AgBiP2Se6 [R-3] by RPBE (remark: it relaxed far from the starting structure) → cell parameter a 6.881 angstrom, cell parameter along the c axis 52.721 angstrom; vs expt.: a = 6.652, c = 39.615 Å (single crystal, 298 K, single-crystal X-ray diffraction)